Calculated properties

According to PBE, monoclinic S4VW in P2_1/c, #14 (at a pressure of 5 GPa) has a unit-cell parameter a of 5.841 Å, a b-axis lattice constant of 5.849 Å, a length of lattice vector c of 5.844 Å, a D_calc of 6.043 g/cm3 and an avg. NN distance rNN of 2.390 Å.
According to PBEsol, trigonal CNb3S2 in P-3m1, #164 (at a pressure of 3 GPa) has a unit-cell parameter a of 3.119 Å, a length of lattice vector c of 19.64 Å, a D_calc of 7.121 g/cm3, an avg. NN distance rNN of 2.369 Å, a shortest C–neighbor distance in the first coordination shell of 2.154 Å and a longest center-to-vertex distance in the C coordination polyhedron of 2.224 Å.
According to PBE, Tl2MnCoBr6 in P-3m1 (+0.75% biaxial strain in the (0001) plane) has a unit-cell parameter a of 7.524 Å, a length of lattice vector c of 6.343 Å, a D_calc of 5.350 g/cm3, an avg. NN distance rNN of 2.780 Å, a shortest Tl–neighbor distance in the first coordination shell of 3.461 Å and a longest center-to-vertex distance in the Tl coordination polyhedron of 3.786 Å.
According to PBEsol, monoclinic CGe3Si3Sn in Cm, #8 (+3% biaxial strain parallel to (001)) has a unit-cell parameter a of 12.93 Å, a b-axis lattice constant of 3.956 Å, a length of lattice vector c of 6.521 Å, a D_calc of 4.391 g/cm3, an avg. NN distance rNN of 2.210 Å and a shortest Si–neighbor distance in the first coordination shell of 1.917 Å.
According to PBE, orthorhombic B5Co2IrW2 in Imm2, #44 has a unit-cell parameter a of 2.877 Å, a b-axis lattice constant of 15.31 Å and a length of lattice vector c of 4.570 Å.
According to PBEsol, In2TeS in R-3m (at 1 GPa) has a unit-cell parameter a of 4.148 Å, a length of lattice vector c of 19.91 Å, a D_calc of 6.539 g/cm3, an avg. NN distance rNN of 2.865 Å, a shortest Te–neighbor distance in the first coordination shell of 3.020 Å and a longest center-to-vertex distance in the Te coordination polyhedron of 3.020 Å.
At the PBE level, orthorhombic As5DyNi8 in Pmmn, #59 shows a unit-cell parameter a of 3.696 Å, a b-axis lattice constant of 11.06 Å and a length of lattice vector c of 9.692 Å.
At the PBEsol level, orthorhombic NbO4V in Cmmm, #65 (at a pressure of 4 GPa) shows a unit-cell parameter a of 6.535 Å, a b-axis lattice constant of 6.621 Å, a length of lattice vector c of 2.937 Å, a D_calc of 5.432 g/cm3, an avg. NN distance rNN of 1.957 Å and a shortest V–neighbor distance in the first coordination shell of 1.951 Å.
According to PBEsol, cubic AlLaO3 has a unit-cell parameter a of 3.771 Å, a D_calc of 6.622 g/cm3, an avg. NN distance rNN of 2.042 Å, a shortest O–neighbor distance in the first coordination shell of 1.886 Å and a longest center-to-vertex distance in the O coordination polyhedron of 1.886 Å. Experiment gives it a = 3.792 Å (cubic, cubic cell). Experiment gives AlLaO3 (rhombohedral perovskite, R-3c) a density of 6.51 g/cm³.
At the r²SCAN level, Mo2GeSi3 in Amm2 (-0.8% uniaxial strain along [100]) shows a unit-cell parameter a of 4.535 Å, a b-axis lattice constant of 4.579 Å, a length of lattice vector c of 7.924 Å, a D_calc of 7.039 g/cm3, an avg. NN distance rNN of 2.597 Å and a shortest Mo–neighbor distance in the first coordination shell of 2.601 Å.
At the PBEsol level, tetragonal Pb4Se5Sn in I4/mmm, #139 shows a unit-cell parameter a of 4.288 Å, a length of lattice vector c of 30.33 Å, a D_calc of 7.993 g/cm3 and an avg. NN distance rNN of 3.011 Å.
At the PBE+D3(BJ) level, GaS in R-3m shows a unit-cell parameter a of 3.601 Å, a length of lattice vector c of 23.07 Å, a D_calc of 3.914 g/cm3, an avg. NN distance rNN of 2.345 Å and a closest interatomic contact involving gallium of 2.345 Å. As measured, it has a = 3.605, c = 23.45 Å (3-layer polytype, powder X-ray diffraction). As measured, GaS (P63/mmc) has a density of 3.86 g/cm³ (298 K).
At the PBE+D3(BJ) level, hexagonal SeTeW in P6_3mc, #186 shows a unit-cell parameter a of 3.388 Å, a length of lattice vector c of 13.23 Å, a D_calc of 9.858 g/cm3 and an avg. NN distance rNN of 2.604 Å.
At the PBE level, orthorhombic CoSe in Cmcm, #63 (-1% biaxial strain parallel to (001)) shows a unit-cell parameter a of 3.590 Å, a b-axis lattice constant of 6.211 Å, a length of lattice vector c of 5.249 Å, a D_calc of 7.826 g/cm3, an avg. NN distance rNN of 2.450 Å and a shortest Se–neighbor distance in the first coordination shell of 2.450 Å. When unstrained CoSe (P63/mmc) is measured, the density is 7.65 g/cm³ (288 to 298 K).
According to PBEsol, CaAl2HfO6 in R32 (at 6 GPa) has a unit-cell parameter a of 5.177 Å, a length of lattice vector c of 12.35 Å, a D_calc of 6.405 g/cm3, an avg. NN distance rNN of 1.918 Å, a shortest O–neighbor distance in the first coordination shell of 1.843 Å and a longest center-to-vertex distance in the O coordination polyhedron of 2.037 Å.
At the PBE level, NaFeAs in P4/nmm (remark: doubtful) shows a unit-cell parameter a of 3.926 Å, a length of lattice vector c of 6.895 Å, a D_calc of 4.806 g/cm3, an avg. NN distance rNN of 2.559 Å, a shortest Na–neighbor distance in the first coordination shell of 2.991 Å and a longest center-to-vertex distance in the Na coordination polyhedron of 3.225 Å. When it is measured, a = 3.949, c = 7.04 Å (tetragonal, powder, diffraction).
At the PBE level, tetragonal HfO9Pb3Ti2 in P4mm, #99 shows a unit-cell parameter a of 3.916 Å, a D_calc of 8.048 g/cm3 and an avg. NN distance rNN of 2.034 Å.
According to PBEsol, alpha-Sn in Fd-3m, #227 has a unit-cell parameter a of 6.522 Å, a D_calc of 5.683 g/cm3, an avg. NN distance rNN of 2.824 Å, a shortest Sn–neighbor distance in the first coordination shell of 2.824 Å and a longest center-to-vertex distance in the Sn coordination polyhedron of 2.824 Å. In experiments on it, a = 6.489 Å (α, diamond, below 13 C) and the density is 5.75 g/cm³ (grey tin, 293 K).
According to PBEsol, hexagonal CaPt5 in P6/mmm, #191 has a unit-cell parameter a of 5.313 Å, a length of lattice vector c of 4.372 Å, a D_calc of 15.78 g/cm3, an avg. NN distance rNN of 2.730 Å, a shortest Pt–neighbor distance in the first coordination shell of 2.657 Å and a longest center-to-vertex distance in the Pt coordination polyhedron of 2.670 Å. In experiments on it, a = 5.322, c = 4.368 Å (Cu5Ca type).
At the PBE level, rhombohedral CoMnNb2Sb2 in R3m, #160 (uniaxially strained by +3% along [11-20]) shows a unit-cell parameter a of 4.248 Å, a length of lattice vector c of 20.39 Å, a D_calc of 8.338 g/cm3, an avg. NN distance rNN of 2.533 Å, a shortest Nb–neighbor distance in the first coordination shell of 2.457 Å and a longest center-to-vertex distance in the Nb coordination polyhedron of 3.026 Å.
At the PBE level, Pd4S5F3 in Imm2 shows a unit-cell parameter a of 7.080 Å, a b-axis lattice constant of 7.453 Å, a length of lattice vector c of 9.092 Å, a D_calc of 4.451 g/cm3, an avg. NN distance rNN of 2.226 Å and a shortest S–neighbor distance in the first coordination shell of 2.187 Å.
According to PBE+U, Rb4EuCl6 in R-3c has a unit-cell parameter a of 13.02 Å and a length of lattice vector c of 16.06 Å.
According to PBEsol, cubic InLi2Ni in F-43m, #216 has a unit-cell parameter a of 6.120 Å, a D_calc of 5.430 g/cm3, an avg. NN distance rNN of 2.650 Å, a shortest Ni–neighbor distance in the first coordination shell of 2.650 Å and a longest center-to-vertex distance in the Ni coordination polyhedron of 2.650 Å.
According to PBE+U, orthorhombic F6KVZn in Imma, #74 has a unit-cell parameter a of 7.266 Å, a b-axis lattice constant of 7.587 Å and a length of lattice vector c of 10.61 Å.